Calculated properties

Task: estimate the PW91 result for Ge2Sb2Te5 in P1 (P1 order with 56% unlike pairs) (remark: doubtful: it includes the strain energy of another functional's geometry).
Answer: E_form -0.1 eV/atom
When Ge2Sb2Te5 (layered tetradymite-like, P-3m1) is measured, the formation enthalpy is -96.16 kJ/mol (298 K, silver-saturated, extrapolated from 455-505 K, EMF of galvanic cells).

Task: estimate the PBEsol+D3 result for In3AlP3As in P3m1.
Answer: calculated minimum direct energy gap 0.525 eV

Q: What does DFT (PBEsol) give for Ba2MnVO6 in Pmm2 (+1.5% equibiaxial strain in (001))?
A: The unit cell dimension a is 3.973 angstrom, the lattice parameter b is 7.836 angstrom, the cell length c is 3.943 angstrom, the mass density is 6.446 g/cm3, the mean nearest-neighbour distance is 2.056 angstrom and the minimum first-shell coordination distance d_min of Mn is 1.953 angstrom.

Task: estimate the GW (G0W0 from PBE) result for Mo2S3Se in P3m1 (+3.6% [11-20] uniaxial strain, lateral dimensions fixed).
Answer: calculated band gap 1.0 eV
As measured, Mo2S3Se (alloy, P63/mmc) has an optical gap of 1.79 eV (1 layer, photoluminescence).